DFT results

SrP (C2/m, No. 12); r2SCAN; volume 31.4 Å³/atom [measured: SrP (P-62m): volume = 28.14 Å³/atom (diffraction)]
B₂NP (P4̄m2, No. 115); r2SCAN; volume 8.7 Å³/atom
In₄BSb₅ (Imm2, No. 44); PBEsol; transverse speed of sound in a polycrystal 2.028 km/s; elastic Debye temperature 215.3 K
NbTaV (Imma), +4.5% shear strain between [100] and [001]; SevenNet-l3i5 (machine-learned potential); energy relative to the unstrained cell 2.623 meV/atom; shear stress 1.101 GPa